## Sr2SnS3F2 (space group Pnma)
r²SCAN+D3 results
lattice parameter a: 5.929 Å
b-axis length: 18.824 Å
c-axis lattice parameter: 5.923 Å
lab value: a = 5.936, b = 18.842, c = 5.949 Å (diffraction, on the paper's own axes)

## zinc-blende InSb (space group F-43m)
vdW-DF3-opt2 results
C33: 56.4 GPa
C44: 25.6 GPa
C66: 25.6 GPa
lab value: C44 30.2 GPa (cubic, single crystal, 298 K)

## ordered Ba0.6Sr0.4TiO3 (space group C2/m)
HSE06+D3 results
high-frequency dielectric constant: 5.29

## BGO (Bi4Ge3O12), with r2SCAN cell and atomic positions
G₀W₀@PBE results
calculated bandgap energy: 5.34 eV
lab value: band gap 4.1 eV (eulytite, 298 K, approximate)

## SrO2 (space group I4/mmm)
r²SCAN+rVV10 results
formation energy: -2.16 eV atom⁻¹
lab value: formation enthalpy -640 kJ/mol, or -2.21 eV/atom (298 K)

## Cs2AgF4 (space group Cmce)
rev-vdW-DF2 results
calculated bandgap energy: 0.38 eV
lab value: Cs2AgF4 (phase not stated): optical gap 2.2 eV (charge-transfer absorption, optical absorption)

## alpha′-NaV2O5
RPBE results
V spin moment: 0.33 μB

## KOH (space group P21/c)
MS2 results
lattice parameter a: 5.694 Å
b-axis length: 3.947 Å
c-axis lattice parameter: 7.875 Å
∠(a, c): 110.67 degrees
lab value: a = 5.947 Å (77 K, neutron powder diffraction, on the paper's own axes)

## orthorhombic CsPbBr3 (space group Pnma)
GGA-PBEsol results
bulk modulus B: 19 GPa
lab value: bulk modulus 15.5 GPa

## LuCo3B2 (space group P6/mmm)
r²SCAN+D3 results
longitudinal wave velocity v_l: 6.52 km s⁻¹
v_T: 3.87 km s⁻¹
Debye temperature θ_D: 585 K
lab value: Debye temperature 476 K (calorimetric, specific heat)

## bismuthinite (Bi2S3) (space group Pnma)
PBE0 results
aggregate shear modulus: 11.8 GPa
isotropic Young's modulus: 30.4 GPa
orientation-averaged Poisson's ratio: 0.291
C11: 22.6 GPa
C12: 12.6 GPa
C13: 11.1 GPa
lab value: Young's modulus 41.5 GPa

## β-FeSe (space group P4/nmm)
r²SCAN0 results
formation energy: -0.68 eV atom⁻¹
lab value: formation enthalpy -75.3 kJ/mol (298 K)

## IrSn2 (space group Fm-3m)
GGA-PBEsol results
volume per atom: 21.3 A^3/atom
lab value: volume 21.22 Å³/atom (diffraction)

## Li2B4O7 (space group I41cd), on the r2SCAN+rVV10 structure
r²SCAN results
remark: of the electrons alone, at long wavelengths
n: 1.60
double refraction: 0.0546
lab value: refractive index 1.612 (at 589 nm, middle principal value), size of the birefringence 0.055 (at 1014 nm)

## Mn3Si (space group Fm-3m), on the r2SCAN structure
RPA results
cohesion energy: 3.25 eV atom⁻¹

## BaMnF4 (space group Cmc21)
B3LYP results
remark: in its own antiferromagnetic order
magnetic moment per atom: 0.00 μB/atom

## Ba4Ge3S9Cl2 (space group P63), after r2SCAN+rVV10 structural relaxation
DD-RSH-CAM with spin-orbit coupling results
calculated bandgap energy: 4.72 eV
lab value: band gap 2.91 eV (hexagonal)

## Pb7Bi4Se13 (space group C2/m)
revTPSS results
calculated bandgap energy: 0.56 eV
lab value: band gap 0.29 eV (monoclinic)

## BeAlSiO4(OH) (space group P21/c)
GGA-PBEsol results
low-frequency dielectric constant: 6.8
lab value: static permittivity 6.64 (a mean over directions, by parallel-plate capacitance, on a single crystal)

## alpha-KLuW2O8
DFT-LDA results
remark: the highest of several in any direction
ω_LO(q → 0): 941 cm^-1

## L12 YPd3 (space group Pm-3m)
rev-vdW-DF2 results
volume per atom: 17.2 A^3/atom
lab value: volume 16.83 Å³/atom (diffraction)

## NdFeO3 (space group Pnma)
PBE+U results
remark: 4f moments left out
Fe spin moment: 3.83 μB
lab value: ordered moment 4.57 μB (for Fe, 43 K)

## WOCl4 (space group I4)
r²SCAN results
c-axis lattice parameter: 3.922 Å
lab value: a = 8.48, c = 3.995 Å (crystal structure determination)

## NaCl-type PrAs
GGA-PBEsol results
formation energy: -1.51 eV atom⁻¹
lab value: formation enthalpy -73.4 kcal/mol (NaCl structure)